DFT results

MoB2 (#194); PBEsol; lowest ω_opt(Γ) (< 0 if imaginary) 119.4 cm-1
SnSe2, nanosheet, biaxial in-plane strain ε = +1.5%; PBEsol; ionisation energy 6.12 eV
colquiriite LiCaAlF6, ε_biax = +1.5% in the (0001) plane; LDA (remark: doubtful); orientationally averaged effective hole mass (harmonic average) 7.135 mₑ
γ-P3N5, ε_biax = -3.6% in the (001) plane; PET-OMat-S+D3(BJ) (machine-learned potential); atomic volume 8.7 Å³/atom [lab value: unstrained P3N5 (Imm2): volume = 9.25 Å³/atom (diffraction)]
HgCl (#139), same cell size and shape as HgBr; HSE06@PBE; calculated band-gap energy 3.70 eV [lab value: unstrained HgCl (I4/mmm): band gap = 3.5 eV]
LuTaO4 (#115), pressurized to 5 GPa; HSE06@PBE; calculated band-gap energy 4.48 eV
omega-Nb (P6/mmm); PBE; lowest ω_opt(Γ) (< 0 if imaginary) -169.7 cm-1
La2Y2Al2O9 (#156); r2SCAN; average electron effective mass 0.73 mₑ
TaNbN2 (#164); PW91 (remark: doubtful: it includes the strain energy of another functional's geometry); formation energy -1.18 eV atom⁻¹
CuPt-ordered GaAlAs2, ε = +1.5% along [0001], all other strain components zero; r2SCAN; lowest ω_opt(Γ) (< 0 if imaginary) 72.25 cm-1
LaAgO2 (#187); PET-OMat-S (machine-learned potential); atomic volume 18.4 Å³/atom
NbWMo2 (Fm-3m); rSCAN; density of states within about 0.2 eV of the Fermi energy 0.453 states/eV per atom; average vF 7.198 10⁵ m/s
Sn2S3Se (#44); PBEsol; atomic volume 23.9 Å³/atom
Fe5Co4Ni (#65), ε_biax = +0.8% in the (001) plane; PBEsol; longest center-to-vertex distance in the Fe coordination polyhedron 2.436 Å; strain along the (001) plane normal -1.348 %
AgNiAsCl (#160); WC; calculated band-gap energy 0.00 eV
Hg5Se4Te (I-4m2), +2% uniaxial strain along [001]; B3LYP; calculated band-gap energy 0.00 eV
ferroelectric LiNbO3 (#161); revPBE (remark: doubtful: it includes the strain energy of another functional's geometry); structural energy difference relative to the R-3c form -28.87 meV atom⁻¹
TaNiSi (F-43m); PBEsol; bulk modulus K 203 GPa
InGaAlSb3 (#156); PET-MAD-S 1.6 (machine-learned potential); bulk modulus K 47 GPa
orthorhombic Ba2LaCu3O7, +2% biaxial strain in (001), no Poisson relaxation; r2SCAN; average nearest-neighbour interatomic distance 2.137 Å; shortest La–neighbor distance in the first coordination shell 2.524 Å; longest center-to-vertex distance in the La coordination polyhedron 2.545 Å
L12 MnPt3 (Pm-3m); PBE; spin polarisation in the vicinity of the Fermi level 23.30 %; highest spin moment of any atom 3.712 μ_B [lab value: ordered moment = 3.6 μB (Cu3Au type, for Mn, 77 K, neutron diffraction and magnetization)]
HfTi3Si2Ge2 (Pm), -0.75% biaxial strain in the (001) plane; r2SCAN; unit cell dimension a 5.068 Å; cell parameter along the b axis 3.687 Å; c lattice constant 6.761 Å; mass density 6.880 g/cc; average nearest-neighbour interatomic distance 2.534 Å; shortest Ge–neighbor distance in the first coordination shell 2.559 Å
MgZnO2 (#6); PBEsol (remark: doubtful); orientationally averaged effective hole mass (harmonic average) 0.776 mₑ
Cu2O (#224), [001] axis strained uniaxially by +1.5%; LDA+U (remark: without LO-TO splitting); highest Γ-point phonon frequency 691 cm-1 [lab value: unstrained Cu2O (Pn-3m): highest zone-centre phonon = 79 meV, or 637 cm⁻¹ (Γ4- (Γ15-) mode)]